1. orthorhombic Rb2Co2NiS4 (#69): DFT (PBEsol) net magnetization 0.2 Bohr magnetons per atom
2. tetragonal Fe2PtNi(1 0 0) (#139), 5.5-Å-thick slab: BEEF-vdW net magnetization 1.8 Bohr magnetons per atom
3. tetragonal Rb2VF2Br4(1 0 1) (#139), 11.6-Å-thick slab: LDA+U net magnetization 0.1 Bohr magnetons per atom
4. tetragonal TiCoNiCu(1 1 0) (#99), 6.3-Å-thick slab: AM05 net magnetization 0.1 Bohr magnetons per atom
5. hexagonal Ta2Fe3Ga (#194): r2SCAN+rVV10 net magnetization 0.9 Bohr magnetons per atom
6. tetragonal Rh4Ni3Ge(1 0 0) (#139), 3.8-Å-thick slab: DFT (PBEsol) net magnetization 0.6 Bohr magnetons per atom
7. tetragonal ReCr2O6(1 0 1) (#136), 8.0-Å-thick slab: DFT (PBEsol) net magnetization 0.8 Bohr magnetons per atom
8. Ti4Fe2As3, (010) thin film, t_film ≈ 11 Å, surface ∥ parent {10-10}_hex, Zr replacing the outermost Ti: HSE06 hybrid DFT net magnetization 0.5 Bohr magnetons per atom
9. tetragonal CoPtCu2(1 0 0) (#139), 7.3-Å-thick slab: DFT (PBEsol) net magnetization 0.5 Bohr magnetons per atom
10. monoclinic CaV3O8(1 1 0) (#12), 9.3-Å-thick slab: vdW-DF2 net magnetization 0.1 Bohr magnetons per atom
11. Hf2WTiO8 (Cmm2), (100) surface, 10.0 Å film: r2SCAN meta-GGA (remark: doubtful) net magnetization 0.2 Bohr magnetons per atom
12. monoclinic ordered Ba0.5Sr0.5RuTeO6 (#5): HISS net magnetization 0.2 Bohr magnetons per atom
13. double perovskite In2MnNiO6: r2SCAN+rVV10 net magnetization 0.5 Bohr magnetons per atom
14. hexagonal TbH3O3: DFT (PBEsol) net magnetization 0.9 Bohr magnetons per atom; vs experimental value: net moment = 1.29 μB/atom (along c, by magnetisation measurements, on a single crystal)
15. tetragonal Co8Cu (#139): BEEF-vdW net magnetization 1.5 Bohr magnetons per atom
16. monoclinic TiMn2S6 (#12), nanosheet, 2 layers thick: rVV10 net magnetization 0.6 Bohr magnetons per atom